DFT results

Compound & Space group & Case & measured & Theory & Remark & Result \\
\hline
Rb2PdSe2 & Immm & (100) surface, 3.8 Å film & - & LDA & doubtful: it includes the strain energy of another functional's geometry & surface energy σ 0.70 J/m^2 \\
Ga$_2$Se$_2$Te & I4$_1$md, no. 109 & chlorine dopant on a tellurium site, site fraction 1/8 & - & MGGAC & - & calculated largest spacing between adjacent energy levels near the Fermi level 1.927 eV; calculated HOMO-LUMO gap 0.000 eV \\
Cd4S3Te & Cm & Br substituting for Te, 1 in 4 & - & HSE06 & - & calculated largest spacing between adjacent energy levels near the Fermi level 0.957 eV; calculated HOMO-LUMO gap 0.000 eV \\
Ir$_4$As$_4$Te$_3$Se & R3, no. 146 & - & - & HSE06 & - & optical absorption threshold at 10 per micron 2.480 eV; optical reflectance for 589 nm light 39.18 %; n(589 nm) 4.345; extinction coefficient at 589 nm 0.073; n(193 nm) 2.046; extinction coefficient at 193 nm 2.587 \\
AgIBr$_2$ & C2/m, no. 12 & mercury dopant on a silver site, site fraction 1/8 & - & r²SCAN+SOC & doubtful: it includes the strain energy of another functional's geometry & substitutional energy 0.40 eV \\
Cr2InCl6 & P-31m & (11-20) surface, 12.4 Å film & - & LDA & - & ionization potential 5.67 eV \\
VRh$_6$Al & P4/mmm, no. 123 & neutral aluminum-on-vanadium antisite defect, 32-atom supercell & - & r²SCAN+SOC & - & density of electronic states g(E) within roughly 0.4 eV on either side of the Fermi level 0.804 states/eV per atom \\
Sc$_8$RuCu$_2$ & C2/m, no. 12 & - & - & optB86b-vdW & - & density of electronic states g(E) within roughly 0.4 eV on either side of the Fermi level 0.875 states/eV per atom \\
Cu4Al & I4/m & (110) surface, 12.2 Å film & - & HSE06 & - & density of electronic states g(E) within roughly 0.2 eV on either side of the Fermi level 0.242 states/eV per atom \\
MnPdTe & R3m, no. 160 & vanadium dopant on a manganese site, site fraction 1/8 & - & r2SCAN & doubtful: it includes the strain energy of another functional's geometry & substitutional energy 0.92 eV \\
HfTi$_2$VSi$_8$ & P1, no. 1 & neutral vanadium-on-silicon antisite defect (next to 2 Hf, 2 Si and 4 Ti), 36-atom supercell & - & HSE06 & - & density of electronic states g(E) within roughly 0.4 eV on either side of the Fermi level 0.270 states/eV per atom \\
MgMnBr6 & P-1 & - & - & PBEsol & doubtful: it relaxed to a cell whose proportions differ from the given one's by over 8% & magnetic moment 0.38 μ_B/atom \\
Sn2Ge3S2Se3 & Cm & (010) surface, 5.9 Å film & - & TM & - & calculated minimum direct band gap 0.598 eV \\
Ag$_2$AlBO$_4$ & I-4, no. 82 & - & - & r2SCAN & - & lattice parameter a 4.837 Å; lattice constant c 7.428 Å; volumetric mass density 6.069 g/cc; mean nearest-neighbor separation 1.751 Å; minimum interatomic distance 1.484 Å \\
PdSnF$_6$ & P-31c, no. 163 & - & - & r2SCAN & doubtful: the average over energy may be far from the value at the Fermi level itself, and can even change the other way & density of electronic states g(E) within roughly 0.4 eV on either side of the Fermi level 0.626 states/eV per atom \\
FrCuF3 & I4/mcm & (100) surface, 6.6 Å film & - & PBEsol & - & calculated bandgap 0.00 eV \\
Y$_3$Ru$_2$Au(110) surface & P4/mmm, no. 123 & t$_{film}$ = 9.6 Å & - & LDA & - & density of electronic states g(E) within roughly 0.2 eV on either side of the Fermi level 0.808 states/eV per atom \\
gamma-indium(II) selenide & R3m, no. 160 & nanosheet, thickness of 2 layers & InSe (layered, R3m): optical gap 1.73 eV (few layers, 3 layers, 8 K, photoluminescence) & HSE06+D3 & - & calculated bandgap 1.84 eV \\
CaLa$_2$ZrO$_6$(11-20) surface & R-3, no. 148 & t$_{film}$ = 6.0 Å & - & PBEsol & doubtful: this method may have relaxed the cell to another structure than the given one & ionization potential 5.57 eV \\
SrCa$_2$YPt & P2/m, no. 10 & barium dopant on a strontium site, site fraction 1/6 & - & r2SCAN & - & density of electronic states g(E) within roughly 0.4 eV on either side of the Fermi level 0.746 states/eV per atom \\
Ti$_6$InBi & Amm2, no. 38 & neutral titanium monovacancy (site 2 of 4), 32-atom supercell & - & r2SCAN & - & average outward movement of the atoms coordinating the defect site -0.023 Å; largest displacement of a host atom 0.102 Å \\
Na$_5$InS$_4$(001) surface & P2$_1$/m, no. 11 & t$_{film}$ = 15.6 Å & - & HSE06 & - & E$_{vac}$ − E$_{CBM}$ 1.65 eV \\
SnSeTe(110) surface & C2/m, no. 12 & t$_{film}$ = 7.6 Å & - & LDA & - & electron work function 5.03 eV \\
Na$_2$O (disodium oxide) & P4$_2$/mnm, no. 136 & - & - & HSE06 & - & calculated bandgap 2.41 eV \\